First-principles data

compound & symmetry & case & theory & remark & result & measured \\
\hline
As₂Li₃Y & P3̄m1 & - & HSE06 & - & calculated band gap 0.64 eV & - \\
ilmenite-type magnesium metagermanate & - & -1.5% equibiaxial strain in (101̄0) & ωB97X & - & calculated band gap 11.39 eV & unstrained MgGeO3 (Pbca): optical gap 5.68 eV (polycrystal, 295 K, diffuse reflectance) \\
K₂O₄RbRe & I4̄ & +0.8% equibiaxial strain in (001) & PBEsol & - & ΔE vs. the undeformed cell 0.511 meV per atom; direction-averaged in-plane stress σ_ip (positive for tension) 0.533 GPa & - \\
MoTaNbC3 & P4mm & - & PET-OMat-S (machine-learned potential) & without LO-TO splitting & maximum zone-center phonon frequency (no LO-TO splitting) 615 cm⁻¹ & - \\
H₈MgSrZn₂ & Cmmm & - & GLLB-SC & - & reciprocal of the direction-averaged inverse hole effective mass 0.699 m_0 & - \\
Ag₄GeO₆Si & Cm & - & PBEsol & - & mean atomic volume 13.5 Å3/atom & - \\
Br₂Cl₄CsLiSn & C2 & - & r2SCAN+D3(BJ) & - & mean atomic volume 32.9 Å3/atom & - \\
Mo₅Ta & Cmmm & +2% equibiaxial strain in (001) & PET-OMAD-S (machine-learned potential) & - & frequency of the lowest Γ-point optical mode (negative values denote imaginary frequencies) 148.8 cm⁻¹ & - \\
Nb₆PtV & Pm3̄ & - & PBEsol & - & mean atomic volume 16.8 Å3/atom & - \\
MgZr2Cu & P4mm & - & PBEsol & - & E_f -0.07 eV/atom & - \\
LiMg₂Ni & P4/mmm & - & HSE06 & - & calculated band gap 0.00 eV & - \\
AsSYZn & R3̄m & keeping the YZnPS lattice & r2SCAN+rVV10 & - & calculated minimum vertical band gap 1.418 eV & - \\
ClCs₅F₄ & C2/m & - & LDA & doubtful & reciprocal of the direction-averaged inverse hole effective mass 5.069 m_0 & - \\
PdS2Cl6 & P-1 & - & LDA & - & calculated band gap 1.56 eV & - \\
cassiterite (tin(IV) oxide) & - & -0.75% equibiaxial strain in (100) & PET-OMat-S+D3(BJ) (machine-learned potential) & - & ΔE vs. the undeformed cell 0.891 meV per atom; direction-averaged in-plane stress σ_ip (positive for tension) -1.806 GPa & - \\
NbS₄Sc & P2/c & - & HSE06 & - & mean atomic volume 20.2 Å3/atom & - \\